Mo2WSi6 in C222, #21 | HSE06 hybrid DFT | computed direct gap Eg,dir: 1.067 eV
CoPd in P-6m2 | GGA-PBEsol | net magnetization: 1.1 μB/atom [experiment: CoPd (phase not stated): saturation moment per atom 1.16 μB]
rock-salt CdS in Fm-3m, (110) surface, 5.7 Å film | GGA-PBEsol | average nearest-neighbor distance: 2.646 Å | film thickness (nucleus to nucleus): 3.767 Å | minimum interatomic distance: 2.613 Å
In2ScYN4 in R-3m, #166 | MACE-MPA-0 (machine-learned potential) | E_f: -0.8 eV/atom
GaCa4LiAs4 in Cm, #8, (010)-oriented surface, t_film = 4.2 Å | HSE06@PBE | electron affinity: 3.2 eV
MgSn2O3 in P21/m, (010) surface, 6.0 Å film | PBE0@PBE | computed direct gap Eg,dir: 2.770 eV
3R-MoSe2 in R3m, #160, atomically thin sheet, 1 ML | HSE06@PBE | computed energy gap: 2.1 eV [experiment: MoSe2 (3-layer polytype, R3m): optical gap 1.51 eV (nanostructure, 2 layers, photoluminescence)]
WC-type NbN in P-6m2, #187, (11-20)-oriented surface, t_film = 8.8 Å | r2SCAN meta-GGA | average DOS within approximately ±0.2 eV of the Fermi level: 0.541 states/eV per atom
Nb4GaSe8 in F-43m, #216 | RPBE (remark: doubtful) | average DOS within approximately ±0.4 eV of the Fermi level: 0.470 states/eV per atom
defect stannite In2ZnSe4 | r2SCAN meta-GGA | volume per atom: 28 Å3/atom [experiment: In2ZnSe4 (I-4): volume 26.60 Å³/atom (diffraction)]
orthorhombic PtSi in Pnma, (100) surface, 8.4 Å film | GGA-PBE | average DOS within approximately ±0.2 eV of the Fermi level: 0.359 states/eV per atom
SrAl4 in I4/mmm, (100) surface, 6.6 Å film | GGA-PBE (remark: doubtful) | average DOS within approximately ±0.2 eV of the Fermi level: 0.559 states/eV per atom
LiC in Immm, #71, Li_i^0 defect, biaxially strained by -1% in the (001) plane, cell of 64 atoms | GGA-PBE | maximum host-atom displacement: 0.202 Å
Ag2LiGe in Fm-3m, #225, (110)-oriented surface, t_film = 11.4 Å | rSCAN | average DOS within approximately ±0.2 eV of the Fermi level: 0.213 states/eV per atom
SnP3 in R-3m, #166, (10-11)-oriented surface, t_film = 5.4 Å | GGA-PBEsol | surface formation energy: 0.4 J m-2
RbKH2 in R-3m, Ba substituting for K, 1 in 7 | GGA-PBE | substitutional energy: 0.3 eV